{"compound": "SnSiO4", "space_group": "I41md", "method": "rigid-ion Morse (force field)", "remark": "doubtful: the cell and its end members may not have kept one structure", "mixing energy relative to SnO2 and SiO2 in the P42/mnm structure [meV atom⁻¹]": 109}
{"compound": "rhombohedral NaHgF2", "space_group": "R-3m", "method": "SevenNet-l3i5 (machine-learned potential)", "remark": "doubtful: it relaxed to a cell whose proportions differ from the given one's by over 8%", "atomic volume [Å^3/atom]": 17.1}
{"compound": "tetragonal ordered Ge0.5Si0.5C", "space_group": "P-4m2", "system": "+0.5% uniaxial strain along [001]", "method": "DFT-PBEsol", "second-order elastic constant C13 [GPa]": 123.7, "second-order elastic constant C33 [GPa]": 353.6, "second-order elastic constant C44 [GPa]": 211.7, "energy difference ΔE with respect to the unstrained lattice [meV atom⁻¹]": 0.224, "uniaxial stress (tension positive) [GPa]": 1.451, "Poisson's ratio from the Hill-averaged bulk and shear moduli": 0.176}
{"compound": "trigonal MoZr2C2N", "space_group": "P3m1", "method": "DFT-PBEsol", "DOS near EF (about ±0.2 eV) [states/eV per atom]": 0.370, "G_Hill [GPa]": 169.2, "Hill Young's modulus EH [GPa]": 420.0, "second-order elastic constant C11 [GPa]": 480.0, "second-order elastic constant C12 [GPa]": 150.0, "second-order elastic constant C13 [GPa]": 177.0}
{"compound": "hexagonal NbZrRuC", "space_group": "P-6m2", "method": "DFT-PBEsol", "lowest zone-centre optic mode frequency (negative when imaginary) [cm^-1]": 48.59}
{"compound": "cubic ZnSe", "space_group": "F-43m", "system": "on the lattice of ZnS", "method": "DFT-PBEsol", "mean NN distance [Å]": 2.320, "mean Se-site bond distance (CN = 4) [Å]": 2.320}
{"compound": "cubic NiSi2", "space_group": "Fm-3m", "method": "DFT (LDA)", "DOS near EF (about ±0.2 eV) [states/eV per atom]": 0.295, "mean Fermi speed [10⁵ m/s]": 6.782}
{"compound": "D022 TiAl3", "system": "-0.75% biaxial strain in the (001) plane", "method": "SevenNet-l3i5 (machine-learned potential)", "lowest zone-centre optic mode frequency (negative when imaginary) [cm^-1]": 168.0}
{"compound": "cubic BaF2", "space_group": "Fm-3m", "method": "RPBE", "conduction-band effective mass [m_0]": 0.49}
{"compound": "B1 BaS", "system": "-0.5% biaxial strain in the (001) plane", "method": "DFT (r2SCAN)", "directionally averaged hole effective mass (harmonic mean) [m_0]": 0.622, "energy difference ΔE with respect to the unstrained lattice [meV atom⁻¹]": 0.673, "mean biaxial stress (tension positive) [GPa]": -0.559}
{"compound": "defect chalcopyrite CdGa2Te4", "space_group": "I-4", "method": "r2SCAN+rVV10", "calculated direct band gap [eV]": 1.615}
{"compound": "Ag", "space_group": "Fm-3m", "system": "+1.5% biaxial strain in the (001) plane, other dimensions held", "method": "EAM (force field)", "energy difference ΔE with respect to the unstrained lattice [meV atom⁻¹]": 5.037, "mean biaxial stress (tension positive) [GPa]": 3.024}
{"compound": "tetragonal AlB2N2P", "space_group": "I-4m2", "system": "+2.4% biaxial strain in the (001) plane", "method": "PBEsol on HSE06 bands+SOC", "directionally averaged electron mobility at 300 K [cm²/(V s)]": 213.3, "300 K electron mobility averaged within the strain plane [cm²/(V s)]": 272.8, "μe at 300 K (⊥ strained plane) [cm²/(V s)]": 94.23, "isotropically averaged hole mobility (T = 300 K) [cm²/(V s)]": 89.75, "average hole mobility in the strained plane at 300 K [cm²/(V s)]": 107.9, "p-type carrier mobility at 300 K, perpendicular to the plane of applied strain [cm²/(V s)]": 53.39}
{"compound": "trigonal TiSiC2", "space_group": "P3m1", "method": "DFT-PBEsol", "remark": "without LO-TO splitting", "highest-frequency Γ mode without LO–TO splitting [cm^-1]": 721}
{"compound": "tetragonal NaZnAs", "space_group": "P4/nmm", "system": "-2.25% biaxial strain in the (001) plane", "method": "DFT-PBEsol", "a [Å]": 4.031, "c-axis lattice parameter [Å]": 7.143, "crystallographic density Dx [g/cm^3]": 4.674, "mean NN distance [Å]": 2.702, "minimum first-shell coordination distance d_min of As [Å]": 2.550, "maximum first-shell As–neighbour separation r_max [Å]": 2.550, "expt.": "unstrained NaZnAs (C38, P4/nmm): a = 4.176, c = 7.088 Å"}
{"compound": "tetragonal CaMoO4", "space_group": "I4_1/amd", "method": "DFT-PBEsol", "remark": "without LO-TO splitting", "highest-frequency Γ mode without LO–TO splitting [cm^-1]": 926, "expt.": "CaMoO4 (I41/a): highest zone-centre phonon = 877 cm⁻¹ (Raman spectroscopy)"}
{"compound": "B3 BeTe", "system": "+1% uniaxial strain along [111], other dimensions held", "method": "PBE+SOC", "conduction-band effective mass [m_0]": 0.36}
{"compound": "tetragonal Ti2Ag", "space_group": "I4/mmm", "system": "+1.5% biaxial strain in the (001) plane", "method": "DFT-PBEsol", "a [Å]": 2.943, "c-axis lattice parameter [Å]": 11.58, "crystallographic density Dx [g/cm^3]": 6.742, "mean NN distance [Å]": 2.805, "minimum first-shell coordination distance d_min of Ti [Å]": 2.771, "maximum first-shell Ti–neighbour separation r_max [Å]": 2.943, "expt.": "unstrained Ti2Ag (MoSi2 type (C11b), I4/mmm): a = 2.96, c = 11.85 Å (converted to the accepted unit cell)"}
{"compound": "rhombohedral NaNCO", "space_group": "R3m", "method": "DFT-PBEsol", "second-order elastic constant C11 [GPa]": 35.12, "second-order elastic constant C12 [GPa]": 13.10, "second-order elastic constant C13 [GPa]": 20.39, "second-order elastic constant C33 [GPa]": 90.80, "second-order elastic constant C44 [GPa]": 0.56}
{"compound": "tetragonal In2AlAs3", "space_group": "I-4m2", "system": "on the lattice of In2AlP3", "method": "HSE06@PBE", "calculated direct band gap [eV]": 1.740}
{"compound": "zinc-blende ZnTe", "system": "+1.5% biaxial strain in the (001) plane", "method": "DFT-PBE", "calculated direct band gap [eV]": 0.936, "expt.": "unstrained ZnTe (F-43m): band gap = 2.26 eV"}
{"compound": "orthorhombic NiB", "space_group": "Cmcm", "system": "+2% biaxial strain in the (001) plane", "method": "DFT-PBEsol", "a [Å]": 2.952, "b [Å]": 7.448, "c-axis lattice parameter [Å]": 2.912, "crystallographic density Dx [g/cm^3]": 7.209, "mean NN distance [Å]": 1.950, "minimum first-shell coordination distance d_min of Ni [Å]": 2.121, "expt.": "NiB (oC8, Cmcm): a = 2.93 Å (on the paper's own axes); unstrained NiB (CrB type, Cmcm): density = 7.13 g/cm³"}
{"compound": "trigonal ZrNbN", "space_group": "P3m1", "method": "DFT (LDA)", "DOS near EF (about ±0.2 eV) [states/eV per atom]": 0.371, "mean Fermi speed [10⁵ m/s]": 3.269}
{"compound": "Sc4Cu3Au", "space_group": "Im-3m", "method": "DFT-PBEsol", "enthalpy of formation [eV per atom]": -0.41}
{"compound": "InGaN2", "space_group": "R3m", "system": "+1.5% uniaxial strain along [0001]", "method": "GFN1-xTB (tight binding)", "atomic volume [Å^3/atom]": 15.0}
{"compound": "tetragonal AgAlSi", "space_group": "P4/nmm", "method": "DFT (r2SCAN)", "DOS near EF (about ±0.2 eV) [states/eV per atom]": 0.219, "direction-averaged Drude plasma frequency [eV]": 4.500, "unscreened plasma energy in the basal plane [eV]": 4.959, "(ρλ)_avg over directions [10⁻¹⁶ Ω m²]": 19.93, "in-plane ρλ product [10⁻¹⁶ Ω m²]": 16.41, "ρλ figure of merit for c-axis transport [10⁻¹⁶ Ω m²]": 34.89}
{"compound": "tetragonal YC2", "space_group": "I4/mmm", "method": "DFT-PBEsol", "in-plane ρλ product [10⁻¹⁶ Ω m²]": 11.84, "ρλ figure of merit for c-axis transport [10⁻¹⁶ Ω m²]": 8.155}
{"compound": "HfPd2Si2", "space_group": "I4/mmm", "method": "DFT-PBEsol", "remark": "doubtful: the cell is unstable against strain in DFT", "second-order elastic constant C11 [GPa]": 162.2, "second-order elastic constant C12 [GPa]": 204.4, "second-order elastic constant C13 [GPa]": 158.6, "second-order elastic constant C33 [GPa]": 286.9, "second-order elastic constant C44 [GPa]": 60.16}
{"compound": "tetragonal ScNi2Si2", "space_group": "I4/mmm", "method": "WC", "DOS near EF (about ±0.2 eV) [states/eV per atom]": 0.702}
{"compound": "zinc-blende GaAs", "space_group": "F-43m", "system": "-3% biaxial strain in the (001) plane, other dimensions held", "method": "DFT-PBE", "energy difference ΔE with respect to the unstrained lattice [meV atom⁻¹]": 20.34, "mean biaxial stress (tension positive) [GPa]": -4.885}
{"compound": "tetragonal TiH2", "space_group": "P4_2/mnm", "method": "rSCAN", "DOS near EF (about ±0.2 eV) [states/eV per atom]": 0.301}
{"compound": "CaZn2As2", "space_group": "P-3m1", "method": "PET-OMAD-S (machine-learned potential)", "second-order elastic constant C44 [GPa]": 26.87, "Poisson's ratio from the Hill-averaged bulk and shear moduli": 0.262, "isotropic aggregate VP [km/s]": 4.577, "speed of sound (shear waves, polycrystal) [km/s]": 2.600, "Debye temperature from elastic constants [K]": 315.2}